DFT results

Crystal & Space group & System & Theory & Calculated band gap [eV] & lab value \\
\hline
TiSi3O8 & R3m & at 1.5 GPa & DFT (LDA) & 4.30 & - \\
Zr$_{5}$Bi$_{3}$As & P6$_{3}$/mcm, no. 193 & - & WC & 0.00 & - \\
BaPbZr$_{2}$O$_{6}$ & Amm2, no. 38 & at 3 GPa & SCAN & 4.02 & - \\
spinel CuCrTiS$_{4}$ & Imma, no. 74 & - & DFT-PBEsol & 0.00 & - \\
HfSi$_{2}$C$_{3}$ & P3m1, no. 156 & - & rVV10 & 0.00 & - \\
Be$_{3}$ZnO$_{4}$ & Amm2, no. 38 & +0.75% uniaxial strain along [010] & DFT-PBE & 3.52 & - \\
SnSiC2 & P-4m2 & +0.8% biaxial strain in the (001) plane & PBE0 & 2.88 & - \\
PbS2O5 & P21/c & +3% biaxial strain in the (001) plane, other dimensions held & DFT-PBE & 3.66 & - \\
LiI & P6$_{3}$mc, no. 186 & +2.4% biaxial strain in the (0001) plane, other dimensions held & GW (G0W0@PBE) & 6.30 & LiI (P63mc): optical gap = 6.12 eV (film, exciton spectrum) \\
gamma-P$_{3}$N$_{5}$ & Imm2, no. 44 & -2.4% biaxial strain in the (001) plane & PBE0@PBE & 4.78 & P3N5 (amorphous): optical gap = 5.1 eV (film, approximate value) \\
PbGe$_{2}$Te$_{2}$Se & P1, no. 1 & - & HSE06@PBE & 0.91 & - \\
InGaSe2Te & R3m & on the lattice of AsGaSe2Te & PBE+D3(BJ) & 0.00 & - \\